Relaxed structures from a DFT study of Cr on Ga's site in GaAs (F-43m)

They can include metastable forms and reference structures, such as a clean host or a free molecule. Learned potentials proposed many of the starting structures, and made any amorphous part.

A periodic cell (As27CrGa26, charge -3, net moment 4 μB), relaxed in DD-RSH-CAM with forces of up to 0.11 eV/Å left:
54
Lattice="-8.502 0 8.502 0 8.502 8.502 -8.502 8.502 0" pbc="T T T"
As -7.077 7.091 4.236
As -4.244 4.248 4.26
As -9.909 9.925 4.25
Ga -5.662 5.683 5.679
Ga -8.483 8.497 5.668
Ga -11.312 11.334 5.694
As -7.067 4.248 7.088
As -9.915 7.085 7.091
As -4.218 7.089 7.092
As -12.756 9.926 7.095
As -7.063 9.935 7.086
As -9.898 12.779 7.106
Cr -8.503 0.056 8.501
Ga -8.49 5.651 8.515
Ga -11.341 8.496 8.521
Ga -5.642 8.491 8.506
Ga -8.486 11.326 8.517
Ga -14.171 11.328 8.562
Ga -11.304 14.185 8.562
As -9.917 4.248 9.938
As -12.769 7.089 9.929
As -7.07 7.089 9.932
As -9.919 9.934 9.939
As -4.232 9.933 9.925
As -12.742 12.768 9.912
As -7.086 12.795 9.916
As -9.923 15.604 9.93
As -15.558 9.953 9.95
Ga -11.326 5.682 11.344
Ga -14.175 8.554 11.332
Ga -16.945 11.327 11.337
Ga -5.678 11.343 11.325
Ga -8.551 14.202 11.318
Ga -11.315 16.972 11.327
Ga -8.496 8.491 11.359
Ga -11.345 11.339 11.361
Ga -14.152 14.153 11.355
As -9.91 7.089 12.785
As -12.742 9.918 12.763
As -7.078 9.931 12.77
As -15.594 12.767 12.765
As -9.901 12.767 12.76
As -12.749 15.617 12.755
Ga -11.316 8.542 14.188
Ga -14.142 11.339 14.16
Ga -8.541 11.334 14.187
Ga -16.943 14.185 14.203
Ga -11.342 14.167 14.163
Ga -14.178 16.972 14.191
As -9.942 9.959 15.562
As -12.744 12.768 15.604
As -15.576 15.604 15.582
Ga -11.318 11.335 16.963
Ga -14.186 14.202 16.952

A periodic cell (As27CrGa26, charge +3, net moment 2 μB), relaxed in DD-RSH-CAM:
54
Lattice="-8.502 0 8.502 0 8.502 8.502 -8.502 8.502 0" pbc="T T T"
Ga -5.637 5.655 0.026
Ga -0.029 2.845 2.823
Ga -5.666 2.864 2.837
Ga -2.862 0.043 2.855
Ga -8.487 5.656 2.862
As -7.086 7.091 4.237
As -4.249 4.261 4.253
As -9.923 9.919 4.255
Ga -5.644 0.044 5.643
Ga -0.032 5.655 5.637
Ga -8.491 2.834 5.69
Ga -2.835 2.854 5.663
Ga -11.332 5.666 5.672
Ga -5.671 5.71 5.661
Ga -8.511 8.524 5.666
As -7.083 4.263 7.074
As -9.924 7.066 7.081
As -4.249 7.095 7.076
As -12.743 9.92 7.08
As -7.089 9.901 7.087
As -9.917 12.742 7.083
Ga -11.315 2.837 8.52
Ga -5.676 2.848 8.465
Ga -8.5 5.693 8.503
Ga -2.869 5.654 8.461
Ga -11.335 8.525 8.494
Ga -5.668 8.528 8.511
Ga -8.502 11.355 8.502
Cr -8.48 16.887 8.524
As -9.926 4.264 9.923
As -12.761 7.09 9.924
As -7.079 7.068 9.925
As -15.597 9.935 9.903
As -9.915 9.901 9.917
As -4.26 9.925 9.922
As -12.762 12.726 9.915
As -7.089 12.745 9.92
As -9.996 15.518 9.98
Ga -11.336 5.709 11.338
Ga -5.674 5.665 11.331
Ga -8.491 8.527 11.338
Ga -14.174 8.555 11.33
Ga -11.329 11.351 11.332
As -7.083 9.925 12.749
As -15.591 12.727 12.742
As -9.922 7.096 12.761
As -12.747 9.919 12.76
As -9.914 12.72 12.769
As -12.753 15.564 12.753
Ga -11.316 8.56 14.191
Ga -14.176 11.351 14.175
As -15.517 15.518 15.517
As -9.876 9.898 15.637
As -12.74 12.72 15.593
